Simulation summary

Formula & Symmetry & Case & Method & Remark & Result & experimental value \\
\hline
tetragonal NbP & I4_1md & (001)-plane biaxial strain: +2.25%, cell clamped out of plane & PBE0 & doubtful: the step to a band edge, which was taken from another method's bands, may not hold here & calculated electronic band gap 0.7 eV & unstrained NbP (non-centrosymmetric tetragonal, I41md): band gap = 0 eV (metallic, no gap) \\
tetragonal Sr2ZrHfO6 & I4/m & +1.5% (110) biaxial strain & DFT (PBEsol) & - & E_strained − E_unstrained 6.829 meV/atom; mean in-plane normal stress in the tension-positive convention 5.398 GPa & - \\